Simulation summary

HfZrN2 (space group P-6m2)
functional: PBEsol
density of states within about 0.2 eV of the Fermi energy: 0.274 states/eV per atom
mean carrier speed at the Fermi energy: 5.869 10⁵ m/s

zinc-blende ZnS (space group F-43m), -2% biaxial strain in the (111) plane
functional: Stillinger-Weber (force field)
volume per atom: 19.4 Å3/atom
experiment: unstrained ZnS (F-43m): volume 19.78 Å³/atom (diffraction)

Ni2InYO6 (space group R3, rhombohedral), constrained to the BiInNi2O6 lattice
functional: PBEsol
avg. NN distance r_NN: 1.994 Å
average of the 6 shortest interatomic distances from the Y site: 2.306 Å

ordered CdS0.2Te0.8 (space group I4/mmm, tetragonal)
functional: PET-OMAD-S (machine-learned potential)
volume per atom: 25.7 Å3/atom

K2SeBr6 (space group Fm-3m, cubic), uniaxially strained by +1% along [110]
functional: r2SCAN
theoretical density: 3.646 g/cm3
avg. NN distance r_NN: 2.829 Å
smallest first-neighbour distance of potassium: 3.705 Å
largest K–ligand distance in the first coordination shell: 3.746 Å
average lateral strain: -0.274 %

ordered GeZr0.5Ti0.5O3 (space group Fm-3m, cubic)
functional: LAK
calculated band gap E_g: 2.01 eV

NbZr2HfN4 (space group R3m, rhombohedral), uniaxially strained by -1.5% along [0001]
functional: PBEsol
density of states within about 0.2 eV of the Fermi energy: 0.357 states/eV per atom
strain energy E_s: 2.591 meV per atom
axial stress under uniaxial loading (tensile positive): -4.774 GPa

Sn2CoMnO6 (space group R3, rhombohedral), -3% isotropic strain within the (0001) plane
functional: PBE
remark: not the ground state
density of states within about 0.2 eV of the Fermi energy: 0.283 states/eV per atom
spin polarisation in the vicinity of the Fermi level: 15.34 %
highest spin magnetic moment among all atomic sites: 4.373 μ_B
strain energy E_s: 20.89 meV per atom
mean in-plane stress (negative in compression): -9.116 GPa